DFT results

We ran PBEsol+SOC on B2 ScRu and found that its formation energy is -0.49 eV per atom. Measurements on it find a formation enthalpy of -89 kJ/mol (powder, direct synthesis calorimetry).
When Nowotny–Juza LiZnAs is calculated with GGA-PBEsol, the formation energy is -0.50 eV per atom.
When In₃BP₄ (P-43m, #215) is calculated with PET-OMAD-S (machine-learned potential), the formation energy is -0.08 eV per atom.
When PdAuSiSb (P3m1, #156) is calculated with r²SCAN, the formation energy is -0.09 eV per atom.
When ZrSiC₂ (P3m1, #156) is calculated with MACE-MPA-0 (machine-learned potential), the formation energy is 0.04 eV per atom.
When ZrTa2C3 (P-3m1) is calculated with r²SCAN, the formation energy is -0.88 eV per atom.
When IrRhAl₂ (P4/mmm, #123) (2 + 2 superlattice) is calculated with GGA-PBE (remark: doubtful: it includes the strain energy of another functional's geometry), the formation energy is -0.94 eV per atom.
When chalcopyrite MgGeP₂ is calculated with PET-OMAD-S+D3(BJ) (machine-learned potential), the formation energy is -0.26 eV per atom.
When Ni₃PdIn₂ (P-6m2, #187) is calculated with GGA-PBEsol, the formation energy is -0.09 eV per atom.
When ordered W₀.₈₇₅Mo₀.₁₂₅ (Pm-3, #200) is calculated with GGA-PBEsol, the formation energy is 0.10 eV per atom.
When Nb₂WCN₂ (P-6m2, #187) is calculated with GGA-PBE, the formation energy is -0.70 eV per atom.
We ran GGA-PBE on Ti₂WRu₃ (P4/mmm, #123) and found that its formation energy is -0.40 eV per atom.